With r²SCAN+rVV10, against HSE06's band edges, we obtain for nitrogen incorporated on the tellurium sublattice in Mg4CdTe5 (#156) (remark: with a trapped carrier that spread in a larger cell) an acceptor ionization energy of 0.32 eV and a depth of the deepest CTL from the closest band edge of 0.32 eV.
Calculations on MgAs2O6 (P-31m) with HSE06 yield a calculated lowest direct bandgap of 5.45 eV.
Calculations on ZnAlPS (#160) with the study of doping limits (r²SCAN, against HSE06's band edges) yield an n-type doping limit (E_CBM − EF) of 0.69 eV and an EF − EV at the p-type doping limit of 0.73 eV.
With r²SCAN+rVV10, we obtain for melilite-type Ba2MgGe2O7 an electron density-of-states effective mass of 0.42 m_e, a m*_DOS,h of 16.50 m_e, a minimum interband spacing to the next-higher band over near-edge electron states of 1.81 eV, a m*e along the lightest axis of 0.41 m_e, a m*e along the heaviest axis of 0.45 m_e and an energy separation between the CBM and the opposite-spin conduction band edge of 0.00 eV.
With r²SCAN, we obtain for CuAl2-type diiron boride a largest site-resolved magnetic moment of 2.45 Bohr magnetons, a magnetisation μ0M of 1.97 T, an absolute DOS spin polarization at EF of 58 % and a ferromagnetic stabilization energy relative to the lowest competing magnetic order of 164 meV per magnetic atom. Measurements on it find an ordered moment of 1.9 μB (tetragonal CuAl2-type, for Fe) and a saturation magnetisation of 1.596 T (tetragonal, 293 K).
Calculations on Ba2CuO2Cl (R-3m) with HSE06 yield a calculated lowest direct bandgap of 3.88 eV and a calculated energy gap including spin-orbit interaction of 3.86 eV.
With r²SCAN, we obtain for a dilute Co solute in A15 Nb3Si (Pm-3n) a dilute heat of solution of Co of -0.34 eV, a Co dissolution enthalpy under solute-saturated conditions of -0.06 eV and a change in supercell volume due to one Co atom of -0.9 Å³.
Calculations on rhombohedral lanthanum oxyfluoride (#166) with r²SCAN yield an atomic volume of 15.9 A^3/atom. As measured, it has a volume of 15.96 Å³/atom (diffraction).
Calculations on ZrSnSe4 (#44) with r²SCAN yield an electronic dielectric permittivity εel (r2SCAN meta-GGA) of 9.74.
With r²SCAN, we obtain for La2Ni3IrSi4 (#99) an atomic volume of 16.6 A^3/atom.
With r²SCAN, we obtain for Cs8Hg7MnH8F48(111) (#8) (remark: may be polar) a γ_surf of 0.17 J/m².
With DD-RSH-CAM with spin-orbit coupling, we obtain for InSeS (#14) a calculated difference between the lowest direct and fundamental band gaps (E_dir − Eg) in DD-RSH-CAM of 0.22 eV.
With r²SCAN, we obtain for a silicon interstitial in MnP-type nickel monosilicide (remark: with one Ni atom pushed out of its site, with the framework broken) a single-atom silicon binding energy in the host of -2.47 eV.
Calculations on interstitial O in MgB7 (Imma) with GGA-PBEsol yield a single-atom oxygen binding energy in the host of 3.84 eV, an excess volume of the cell with one added O atom over the pristine cell of 8.2 Å³ and a ΔM_tot of the cell on adding one O atom of 0.00 Bohr magnetons.
With r²SCAN, we obtain for SrMgO2 (Pnma) a calculated density of 4.33 g/cm3, a ΔE vs. competing phases of 104 meV atom⁻¹ and an E_coh of 5.17 eV per atom.
Calculations on AgCuHgSnTe4 (#82) with r²SCAN+rVV10 yield an atomic volume of 31.4 A^3/atom.
With r²SCAN, we obtain for RuBe3Cd4Sn8P16 (I-4) a bulk modulus B of 71 GPa.
Calculations on ZnMo8O10 (#9) with r²SCAN+U yield a net magnetization of 0.21 μB/atom.
Calculations on BaLaSn (I4/mmm) with r²SCAN+rVV10 yield an E_form of -0.73 eV per atom.
Calculations on Th4As3Se (#47) with r²SCAN+rVV10 yield a calculated density of 9.59 g/cm3, a ΔE vs. competing phases of 1 meV atom⁻¹, an E_coh of 6.31 eV per atom and a DOS at EF of 0.58 per eV per atom.
With r²SCAN, we obtain for Na3Mg2SbS6 (C2/m) an atomic volume of 20.0 A^3/atom.
With r²SCAN, we obtain for In3SnO6 (R-3) a net magnetization of 0.00 μB/atom.
With r²SCAN+U, we obtain for MgMnZr2O6 (#146) a largest site-resolved magnetic moment of 4.22 Bohr magnetons, a magnetisation μ0M of 0.00 T and a ferromagnetic stabilization energy relative to the lowest competing magnetic order of -3 meV per magnetic atom.
Calculations on BiInS3 (#36) with r²SCAN+rVV10 yield an E_form of -0.56 eV per atom.